First-principles data

AgSO3 [C2/m], on the lattice of AgSeO3 by r2SCAN+rVV10 → theoretical bandgap 0.00 eV
Sn3SeTe2 [P-3m1], in the unit cell of Ge3SeTe2 by SOGGA → theoretical bandgap 0.00 eV
MoRh3Al2 [P4/mmm], uniaxially strained by +0.75% along [001] by r2SCAN → theoretical bandgap 0.00 eV
magnesium iron hydride (Mg2FeH6) [Fm-3m], sheared by +6.75% between the [110] and [001] axes by GW (G0W0@PBE) → theoretical bandgap 2.93 eV
CoNi2Li [P4/mmm] by PBEsol+DMFT → theoretical bandgap 0.00 eV
HfZrTiRuN4 [P2/m], +4.5% equibiaxial strain in (001) by LDA → theoretical bandgap 0.00 eV
In5AlAs6 [Pm] by mBJ → theoretical bandgap 0.84 eV
Y2TiMoCSi2 [Cm], Cm ordering, 100% unlike pairs by PBEsol+DMFT → theoretical bandgap 0.00 eV
Sr2CuGaO3S [P4/nmm], sheared by +1.8% between the [001] and [110] axes by HSE06 → theoretical bandgap 2.04 eV; vs experiment: unstrained Sr2CuGaO3S (P4/nmm): band gap = 2.43 eV (powder, diffuse reflectance)
HfTiZr2Se2Te6 [P1] by HSE06+D3(BJ) → theoretical bandgap 0.00 eV
AgTeS2 [Pmn21], at p = 4 GPa by vdW-DF-C09 → theoretical bandgap 0.00 eV
Hf3MoCo2Ge3 [Amm2] by HSE12s+SOC → theoretical bandgap 0.00 eV
TiPt2SSe5 [Cm] by HSE06+D3 → theoretical bandgap 0.91 eV
Ba2Zn7Sn [P-4m2] by HSE06 → theoretical bandgap 0.00 eV
Li3LaSb2 [P-3m1] by HSE06 → theoretical bandgap 0.35 eV
lanthanum aluminate (LaAlO3) [Pm-3m], in the unit cell of LaGaO3 by PBEsol+SOC → theoretical bandgap 3.26 eV; vs experiment: unstrained LaAlO3 (amorphous): band gap = 5.6 eV
Ga4Al3P2As5 [Imm2] by HSEsol → theoretical bandgap 1.99 eV
BaCu3O4 [Cmmm] by r2SCAN (remark: doubtful) → theoretical bandgap 0.43 eV
Ti2Si3C5 [I-4m2], in the unit cell of Hf2Si3C5 by HSE06 → theoretical bandgap 1.12 eV
HfFeCo4 [F-43m] by LDA → theoretical bandgap 0.00 eV
Ti3MoB4 [R-3m], in the unit cell of Ti3CrB4 by vdW-DF3-opt2 → theoretical bandgap 0.00 eV
Cu5Al2 [I4/mmm], at p = 2.5 GPa by LDA → theoretical bandgap 0.00 eV
triclinic CaGe2O5, at p = 12 GPa by DD-RSH-CAM → theoretical bandgap 7.07 eV
MnCo3 [P63/mmc] by PBEsol+DMFT → theoretical bandgap 0.00 eV